Compound, Symmetry, Case, Theory, Remark, Volume [Å3/atom], measured
YNbC2, "R-3m, #166", -, DFT-PBE, -, 13.3, -
Ga5N2As3, "Imm2, #44", at 12 GPa, DFT (LDA), -, 15.5, -
Zr2WMo3N6, "P3m1, #156", (11-20) in-plane biaxial strain of +1%, PET-OMat-S (machine-learned potential), -, 10.9, -
bismuth scandate (BiScO3), "R3c, #161", (0001) in-plane biaxial strain of -1%, PET-MAD-S 1.6 (machine-learned potential), -, 13.5, unstrained BiScO3 (C2): volume = 13.73 Å³/atom (diffraction)
KMnAsO4, Pna21, -, PBE+U, -, 17.2, -
Si2GeO6, "C2, #5", -, DFT-PBEsol, -, 13.0, -
In2SeS, "P-3m1, #164", -, DFT (LDA), -, 26.8, -
PtSiCSn, "P3m1, #156", (0001) in-plane biaxial strain of +1.5%, rev-vdW-DF2, -, 16.6, -
WMo6, "Fmmm, #69", (001) in-plane biaxial strain of +2.25%, EAM (force field), -, 16.1, -
Ni2ZnGe, "Fm-3m, #225", -, RPBE, -, 12.6, -
FeBi2S4, "Pnma, #62", at 3 GPa, PET-OMAD-S (machine-learned potential), -, 19.0, -
FeScO3, "R32, #155", at 4 GPa, DFT-PBEsol, -, 10.4, -
TiZr2O6, "I4/mmm, #139", -, DFT-PBE, -, 10.6, -
strontium titanate (SrTiO3), "P6_3/mmc, #194", -, rigid-ion Morse (force field), -, 12.6, SrTiO3 (Pm-3m): volume = 11.91 Å³/atom (diffraction)
MnFe3, "Cmmm, #65", -, DFT-r2SCAN, doubtful, 10.0, -
MgSn5O6, "Cm, #8", at 6 GPa, SevenNet-l3i5+D3(BJ) (machine-learned potential), -, 15.0, -
SnSi5Ge6, "Cm, #8", -0.5% axial strain in the [010] direction, MACE-MPA-0 (machine-learned potential), -, 22.7, -
In4AlN3Sb2, Cm, -, DFT-PBEsol, -, 19.6, -
RuMo2Si6, P-3m1, at 6 GPa, DFT-r2SCAN, -, 14.8, -
Sc4Te3, "R-3m, #166", -, DFT-PBE, -, 26.2, -
WO3, P4/nmm, -, PET-OMat-S (machine-learned potential), -, 14.4, volume = 13.83 Å³/atom (diffraction)
cubic perovskite barium metaplumbate, -, -, MACE-MPA-0 (machine-learned potential), -, 16.5, BaPbO3 (C2/m): volume = 15.47 Å³/atom (diffraction)
Mg4Bi2BrCl, "P2/m, #10", -, PET-OMat-S (machine-learned potential), "doubtful: the cells may differ in a second way, such as a distortion that only some of them made, so their differences needn't come from the stated change", 34.3, -
InGa3Se2S2, "P3m1, #156", -, DFT (LDA), -, 23.1, -
TiNbN2, "P-6m2, #187", +2% axial strain in the [0001] direction, PET-OMAD-S (machine-learned potential), -, 10.0, -
MgZnAl4O8, "Cm, #8", -, SevenNet-l3i5 (machine-learned potential), -, 10.0, -
TiWO5, Amm2, +3.6% biaxial strain in the (001) plane, PET-OMat-S (machine-learned potential), -, 14.2, -
BaNiSnTe4, "I-4, #82", -, DFT-PBE, -, 32.2, -
MgPbN2, "R-3m, #166", -, PET-OMat-S+D3(BJ) (machine-learned potential), -, 12.4, -
bcc chromium, -, -, DFT (LDA), -, 10.8, volume = 11.99 Å³/atom (diffraction)
K2TiWO6, "Amm2, #38", -, DFT-r2SCAN, -, 12.5, -
rock-salt strontium oxide, -, at 4 GPa, rigid-ion Morse (force field), -, 16.3, SrO (Fm-3m) at ambient pressure: volume = 17.18 Å³/atom (diffraction)